Simulation summary

B1 YS was studied in revPBE, where its ΔH_f equals -1.93 eV/atom.

Within MS2, monoclinic GeP (C2/m) is found to have a ΔH_f of -0.04 eV/atom. When GeP (C2/m) is measured, the formation enthalpy is -21 kJ/mol (298.15 K).

Within DFT (PBE), Pd2Al intermetallic (Pnma, orthorhombic) is found to have a ΔH_f of -0.82 eV/atom.

CsTa3O6(SeO3)2 (P-3m1, trigonal) was studied in optB86b-vdW, where its ΔH_f equals -2.27 eV/atom.

Na3As-type Na3Sb was studied in HSEsol, where its ΔH_f equals -0.51 eV/atom. Measurements on it find a formation enthalpy of -200 kJ/mol.

K3Cr2P3S12 (P21/c) was studied in DFT (r2SCAN), where its ΔH_f equals -0.90 eV/atom.

Na3WO4Cl (P4/nmm, tetragonal) was studied in DFT (LDA), where its ΔH_f equals -2.28 eV/atom.

Within MS2, CdI2-type VCl2 (P-3m1, trigonal) is found to have a ΔH_f of -1.60 eV/atom. In experiments on VCl2 (P-3m1), the formation enthalpy is -110 kcal/mol, or -1.59 eV/atom (CdI2 type, 298 K).

Within vdW-DF3-opt2, phenakite (Be2SiO4) is found to have a ΔH_f of -2.96 eV/atom. As measured, it has a formation enthalpy of -2144.3 kJ/mol (298 K).

Within MS2, delafossite LaCuO2 (R-3m) is found to have a ΔH_f of -2.32 eV/atom.

Within rVV10, MnPSe3 (R-3) is found to have a ΔH_f of -0.20 eV/atom.

the cesium mercury iodide Cs2Hg3I8 (Cm, monoclinic) was studied in DFT (PBE) (remark: it relaxed far from the starting structure), where its ΔH_f equals -0.73 eV/atom.

Within BEEF-vdW, A15 Ti3Ir (Pm-3n, cubic) is found to have a ΔH_f of -0.55 eV/atom.

Within MS2, PbCl2-type ThS2 (Pnma) is found to have a ΔH_f of -2.10 eV/atom. In experiments on ThS2 (Pnma), the formation enthalpy is -626.3 kJ/mol (298 K).

Heusler Rh2MnGe (Fm-3m) was studied in AM05, where its ΔH_f equals -0.44 eV/atom.

spinel CoCr2O4 (Fd-3m, cubic) was studied in r2SCAN+rVV10, where its ΔH_f equals -2.17 eV/atom. Measurements on it find a formation enthalpy of -342.1 kcal/mol (298 K).

Within r2SCAN0, Bi7O5F11 (C2, monoclinic) (remark: it relaxed far from the starting structure) is found to have a ΔH_f of -2.16 eV/atom.

Within HSE06+D3, monoclinic B2S3 (P21/c) is found to have a ΔH_f of -0.45 eV/atom. Experiment gives it a formation enthalpy of -60.4 kcal/mol (298.15 K, crystalline).

Within BEEF-vdW, almandine garnet Fe3Al2Si3O12 is found to have a ΔH_f of -2.27 eV/atom. When it is measured, the formation enthalpy is -5260.6 kJ/mol (almandine, 298 K).

α-CdSO4 (Pmn2_1, orthorhombic) was studied in MACE-MPA-0 (a learned potential that was trained on PBE), at its own relaxed structure and not DFT's, where its ΔH_f equals -1.30 eV/atom. Measurements on it find a formation enthalpy of -933.4 kJ/mol, or -1.612 eV/atom (single crystal, 298 K).

delafossite AgInO2 (R-3m) was studied in DFT (PBEsol), where its ΔH_f equals -1.07 eV/atom.

α-ThSi2-type LaSi2 (I41/amd) was studied in PBE+D3, where its ΔH_f equals -0.73 eV/atom. As measured, it has a formation enthalpy of -183 kJ/mol (298 K).

orthorhombic LaFeO3 was studied in vdW-DF3-opt2, where its ΔH_f equals -2.62 eV/atom. In experiments on it, the formation enthalpy is -1374 kJ/mol, or -2.848 eV/atom (298 K).

the strontium indium arsenide SrIn2As2 (P6_3/mmc, hexagonal) was studied in rev-vdW-DF2, where its ΔH_f equals -0.64 eV/atom.